Simulation summary

Task: estimate the LDA result for Al2NP (space group P-4m2).
Answer: single-crystal elastic constant C33 152.9 GPa, single-crystal elastic constant C44 79.57 GPa, Poisson's ratio (Voigt–Reuss–Hill average) 0.276, empirically predicted hardness H_V 10.24 GPa, longitudinal sound speed in the polycrystalline material 8.747 km/s and polycrystalline shear wave velocity 4.863 km/s

Task: estimate the GGA-PBEsol result for zirconium oxide (ZrO2) (space group I4/m).
Answer: single-crystal elastic constant C33 196.3 GPa, single-crystal elastic constant C44 25.79 GPa, Poisson's ratio (Voigt–Reuss–Hill average) 0.334, longitudinal sound speed in the polycrystalline material 5.715 km/s, polycrystalline shear wave velocity 2.853 km/s and Debye temperature from elastic wave velocities 393.6 K
As measured, ZrO2 (phase not stated) has a Poisson's ratio of 0.31 (engineering ceramic), a longitudinal speed of sound of 7020 m/s (ceramic, sample density 5.70 g/cm3) and a transverse speed of sound of 3660 m/s (ceramic, sample density 5.70 g/cm3).

Q: What does GGA-PBEsol give for InScN2 (space group P3m1) (lattice parameters set to InAlN2 values)?
A: The single-crystal elastic constant C33 is 286.9 GPa and the single-crystal elastic constant C44 is 17.86 GPa.

Q: What does GGA-PBEsol give for YScInN3 (space group P3m1)?
A: The single-crystal elastic constant C33 is 343.3 GPa, the single-crystal elastic constant C44 is 89.09 GPa, the Poisson's ratio (Voigt–Reuss–Hill average) is 0.260, the longitudinal sound speed in the polycrystalline material is 7.171 km/s, the polycrystalline shear wave velocity is 4.084 km/s and the Debye temperature from elastic wave velocities is 579.8 K.

Task: estimate the vdW-DF-cx result for Janus PtSSe.
Answer: single-crystal elastic constant C33 32.15 GPa and single-crystal elastic constant C44 38.92 GPa

Task: estimate the GGA-PBEsol result for anatase-type stannic oxide (space group I41/amd).
Answer: single-crystal elastic constant C33 198.7 GPa, single-crystal elastic constant C44 36.66 GPa, Poisson's ratio (Voigt–Reuss–Hill average) 0.353, longitudinal sound speed in the polycrystalline material 6.008 km/s, polycrystalline shear wave velocity 2.865 km/s and Debye temperature from elastic wave velocities 400.1 K
Experiment gives SnO2 (P42/mnm) a Poisson's ratio of 0.29 (single crystal, Voigt-Reuss-Hill average of ultrasonic elastic constants), a longitudinal speed of sound of 7.046 km/s (single crystal, Voigt-Reuss-Hill average of ultrasonic elastic constants) and a Debye temperature of 570 K. Experiment gives SnO2 (cassiterite, P42/mnm) a transverse speed of sound of 3.4 km/s.

Q: What does LDA give for wurtzite AlSb (space group P63mc)?
A: The single-crystal elastic constant C33 is 119.0 GPa and the single-crystal elastic constant C44 is 25.25 GPa.

Task: estimate the LDA result for Na2MgCd (space group P63/mmc).
Answer: single-crystal elastic constant C33 27.42 GPa and single-crystal elastic constant C44 5.77 GPa

Q: What does GGA-PBEsol give for BaHg2P2 (space group P-3m1)?
A: The single-crystal elastic constant C33 is 96.69 GPa, the single-crystal elastic constant C44 is 12.36 GPa, the Poisson's ratio (Voigt–Reuss–Hill average) is 0.323, the longitudinal sound speed in the polycrystalline material is 3.436 km/s, the polycrystalline shear wave velocity is 1.756 km/s and the Debye temperature from elastic wave velocities is 200.7 K.

Task: estimate the GGA-PBEsol result for MgCdHgS3 (space group P3m1).
Answer: single-crystal elastic constant C33 90.80 GPa, single-crystal elastic constant C44 14.43 GPa, Poisson's ratio (Voigt–Reuss–Hill average) 0.371, longitudinal sound speed in the polycrystalline material 4.063 km/s, polycrystalline shear wave velocity 1.838 km/s and Debye temperature from elastic wave velocities 213.2 K

Q: What does r²SCAN give for In2GaAs3 (space group P3m1) (lattice parameters set to In2GaP3 values)?
A: The single-crystal elastic constant C33 is 165.1 GPa, the single-crystal elastic constant C44 is 27.19 GPa, the Poisson's ratio (Voigt–Reuss–Hill average) is 0.348, the longitudinal sound speed in the polycrystalline material is 4.799 km/s, the polycrystalline shear wave velocity is 2.315 km/s and the Debye temperature from elastic wave velocities is 268.9 K.

Q: What does GGA-PBE give for GeSi3 (space group P-4m2)?
A: The single-crystal elastic constant C33 is 141.0 GPa, the single-crystal elastic constant C44 is 70.16 GPa, the Poisson's ratio (Voigt–Reuss–Hill average) is 0.211, the empirically predicted hardness H_V is 8.860 GPa, the longitudinal sound speed in the polycrystalline material is 7.230 km/s and the polycrystalline shear wave velocity is 4.378 km/s.

Task: estimate the GGA-PBEsol result for Cu2InAlO4 (space group P-3m1).
Answer: single-crystal elastic constant C33 451.1 GPa, single-crystal elastic constant C44 24.46 GPa, Poisson's ratio (Voigt–Reuss–Hill average) 0.356, longitudinal sound speed in the polycrystalline material 6.060 km/s, polycrystalline shear wave velocity 2.867 km/s and Debye temperature from elastic wave velocities 422.3 K

Task: estimate the PBE+D3(BJ) result for beta-gallium monosulfide.
Answer: single-crystal elastic constant C33 39.74 GPa, single-crystal elastic constant C44 9.97 GPa and Poisson's ratio (Voigt–Reuss–Hill average) 0.247
Experiment gives it a C33 of 36 GPa and a C44 of 8.1 GPa (β, single crystal, Brillouin scattering).

Task: estimate the GGA-PBEsol result for Mg2Zn2S3Se (space group P3m1).
Answer: single-crystal elastic constant C33 111.0 GPa, single-crystal elastic constant C44 17.61 GPa, Poisson's ratio (Voigt–Reuss–Hill average) 0.342, longitudinal sound speed in the polycrystalline material 5.265 km/s, polycrystalline shear wave velocity 2.581 km/s and Debye temperature from elastic wave velocities 309.5 K

Task: estimate the GGA-PBEsol result for chalcopyrite MgSiP2 (space group I-42d).
Answer: single-crystal elastic constant C33 78.46 GPa, single-crystal elastic constant C44 50.04 GPa, Poisson's ratio (Voigt–Reuss–Hill average) 0.315, longitudinal sound speed in the polycrystalline material 7.188 km/s, polycrystalline shear wave velocity 3.739 km/s and Debye temperature from elastic wave velocities 453.6 K

Q: What does GGA-PBEsol give for LaAgO2 (space group R-3m)?
A: The single-crystal elastic constant C33 is 196.3 GPa, the single-crystal elastic constant C44 is 9.14 GPa and the Poisson's ratio (Voigt–Reuss–Hill average) is 0.388.

Task: estimate the LDA result for Ga3NAs2 (space group P3m1).
Answer: single-crystal elastic constant C33 191.7 GPa and single-crystal elastic constant C44 42.09 GPa

Q: What does GGA-PBE give for Cu2GaAlO4 (space group P-3m1)?
A: The single-crystal elastic constant C33 is 485.8 GPa and the single-crystal elastic constant C44 is 34.83 GPa.

Task: estimate the LDA result for Cr3Ge2 (space group P-6m2).
Answer: single-crystal elastic constant C33 372.4 GPa, single-crystal elastic constant C44 56.36 GPa, Poisson's ratio (Voigt–Reuss–Hill average) 0.350, longitudinal sound speed in the polycrystalline material 6.318 km/s, polycrystalline shear wave velocity 3.038 km/s and Debye temperature from elastic wave velocities 430.1 K

Q: What does GFN1-xTB (tight binding) give for TaW3S7Se (space group P3m1)?
A: The single-crystal elastic constant C33 is 88.46 GPa, the single-crystal elastic constant C44 is 6.88 GPa and the Poisson's ratio (Voigt–Reuss–Hill average) is 0.294.

Task: estimate the LDA result for Sb2SeTe2 (space group R3m).
Answer: single-crystal elastic constant C33 68.35 GPa, single-crystal elastic constant C44 45.98 GPa and Poisson's ratio (Voigt–Reuss–Hill average) 0.255

Q: What does GGA-PBEsol give for GeSi4C5 (space group I-4m2) (lattice parameters set to PbSi4C5 values)?
A: The single-crystal elastic constant C33 is 309.7 GPa, the single-crystal elastic constant C44 is 192.5 GPa, the Poisson's ratio (Voigt–Reuss–Hill average) is 0.101, the longitudinal sound speed in the polycrystalline material is 10.13 km/s, the polycrystalline shear wave velocity is 6.749 km/s and the Debye temperature from elastic wave velocities is 969.7 K.

Q: What does LDA give for BaHfO2S (space group P4/mmm) (at 3 GPa)?
A: The single-crystal elastic constant C33 is 272.7 GPa and the single-crystal elastic constant C44 is 48.72 GPa.